DFT results

We ran r2SCAN on Nb substituting for V in Ba2VS4 (space group I4/mmm) (1 in 5) and found that its a-axis lattice constant is 4.705 angstrom, its c-axis length is 15.87 angstrom, its average distance from the impurity site to the 6 nearest atoms is 2.446 angstrom and its per-atom volume change ΔV/V_0 is 1.792 %.
When Te substituting for As (site 4 of 4) in Ga3Al2PAs4 (space group P1) (1 in 12) is calculated with r2SCAN, the a-axis lattice constant is 4.011 angstrom, the b-axis lattice constant is 5.675 angstrom, the c-axis length is 10.60 angstrom, the average distance from the impurity site to the 4 nearest atoms is 2.702 angstrom and the per-atom volume change ΔV/V_0 is 2.316 %.
When Mo1 S2 Ta1 Te2 (space group P3m1, trigonal) is calculated with rVV10, the a-axis lattice constant is 3.471 angstrom and the c-axis length is 26.64 angstrom.
We ran r2SCAN on an Ag dopant on a Ge site in Ba2 Ge1 P2 (space group P2₁/c, monoclinic) (substituted fraction x = 1/8) and found that its a-axis lattice constant is 8.645 angstrom, its b-axis lattice constant is 9.583 angstrom, its c-axis length is 7.566 angstrom, its average distance from the impurity site to the 3 nearest atoms is 2.535 angstrom and its per-atom volume change ΔV/V_0 is 0.434 %.
We ran HSE06 on a S dopant on an O site (site 1 of 5) in Ba₂TiSnO₆ (barium titanium tin oxide) (space group Pmm2, orthorhombic) (substituted fraction x = 1/24) and found that its a-axis lattice constant is 4.060 angstrom, its b-axis lattice constant is 8.064 angstrom, its c-axis length is 4.222 angstrom, its mean separation between the doped site and its nearest neighbour (NN) is 2.322 angstrom and its per-atom volume change ΔV/V_0 is 2.784 %.
We ran r2SCAN on YAP (yttrium orthoaluminate) and found that its a-axis lattice constant is 5.326 angstrom, its b-axis lattice constant is 7.378 angstrom and its c-axis length is 5.180 angstrom. In experiments on it, a = 5.33, b = 7.37, c = 5.18 Å (on the paper's own axes).
When a (001) film of WCr (about 13 Å thick ({110} on the underlying cubic axes)) is calculated with PBEsol, the a-axis lattice constant is 3.006 angstrom, the b-axis lattice constant is 4.235 angstrom, the average nearest-neighbor distance ⟨d_NN⟩ is 2.545 angstrom and the thickness t measured between outermost atomic centres is 10.53 angstrom.
When Ni substituting for Pt in HfRhPtZn (space group I-4m2) (1 in 8) is calculated with r2SCAN, the a-axis lattice constant is 4.134 angstrom, the c-axis length is 7.215 angstrom, the average distance from the impurity site to the 12 nearest atoms is 2.766 angstrom and the per-atom volume change ΔV/V_0 is -0.836 %.
When Pb substituting for Sn in MgSnBi2 (space group I-42d) (10% Pb) is calculated with PBEsol, the a-axis lattice constant is 6.737 angstrom, the c-axis length is 13.21 angstrom, the average distance from the impurity site to the 4 nearest atoms is 2.987 angstrom and the per-atom volume change ΔV/V_0 is 0.486 %.
When In substituting for Ag (10-fold site) in Ag3Te2 (space group P2) (1 in 18) is calculated with r2SCAN, the a-axis lattice constant is 4.408 angstrom, the b-axis lattice constant is 6.599 angstrom, the c-axis length is 4.442 angstrom, the average distance from the impurity site to the 10 nearest atoms is 3.217 angstrom and the per-atom volume change ΔV/V_0 is 2.976 %.
We ran r2SCAN on a Mo dopant on a Ti site in Ti₃Se₄ (titanium selenide) (space group P6₃/m, hexagonal) (substituted fraction x = 1/12) and found that its a-axis lattice constant is 9.899 angstrom, its c-axis length is 3.583 angstrom, its average distance from the impurity site to the 6 nearest atoms is 2.611 angstrom and its per-atom volume change ΔV/V_0 is -0.735 %.
When Hg1 Se1 Te7 Zn7 (space group Pm, monoclinic) is calculated with r2SCAN, the a-axis lattice constant is 7.478 angstrom, the b-axis lattice constant is 4.314 angstrom and the c-axis length is 14.21 angstrom.
We ran r2SCAN on intermetallic Ca₂PtAu (space group P2₁/m, monoclinic) and found that its a-axis lattice constant is 5.797 angstrom, its b-axis lattice constant is 4.432 angstrom, its c-axis length is 7.936 angstrom, its mass density is 8.207 g/cm³, its average nearest-neighbor distance ⟨d_NN⟩ is 2.917 angstrom and its conventional unit-cell parameter β is 110.4 degrees.
We ran r2SCAN on Y2CSe (space group R-3m) and found that its a-axis lattice constant is 3.770 angstrom, its c-axis length is 19.70 angstrom, its mass density is 5.522 g/cm³, its average nearest-neighbor distance ⟨d_NN⟩ is 2.644 angstrom and its mean Y–neighbor distance (3 nearest neighbors) is 2.551 angstrom.
When intermetallic Ti₅In₂Sn (space group I4/mmm, tetragonal) is calculated with r2SCAN, the a-axis lattice constant is 4.161 angstrom and the c-axis length is 17.05 angstrom.
When an As dopant on a Sn site (5-fold site) in Sr₄Sn₄O₁₁ (strontium tin oxide) (space group Pm, monoclinic) (substituted fraction x = 1/8) is calculated with r2SCAN, the a-axis lattice constant is 5.789 angstrom, the b-axis lattice constant is 7.962 angstrom, the c-axis length is 5.796 angstrom, the average distance from the impurity site to the 5 nearest atoms is 2.047 angstrom and the per-atom volume change ΔV/V_0 is 0.483 %.